DFT results

compound & space group & theory & c$_{33}$ [GPa] & c$_{44}$ [GPa] & c$_{66}$ [GPa] & measured \\
\hline
cubic perovskite BaSnO$_{3}$ & - & MS2 & 277 & 95.1 & 95.1 & - \\
orthorhombic CaSnO$_{3}$ & - & r²SCAN+D4 & 268 & 81.2 & 101 & - \\
L12 NbRh$_{3}$ & - & AM05 & 450 & 206 & 206 & - \\
calcite-type CdCO$_{3}$ & - & r²SCAN+D3 & 109 & 37.9 & 47.5 & - \\
rock-salt ZrN & Fm-3m & optB86b-vdW & 565 & 118 & 118 & C44 = 138 GPa (295 K, neutron scattering) \\
C15 TaV$_{2}$ & - & OFR2 & 268 & 29.4 & 29.4 & - \\
BaMgF$_{4}$ & Cmc2$_{1}$ & rev-vdW-DF2 & 95.9 & 23.0 & 31.3 & - \\
half-Heusler HfCoSb & F$\bar{4}$3m & optB88-vdW & 272 & 70.8 & 70.8 & - \\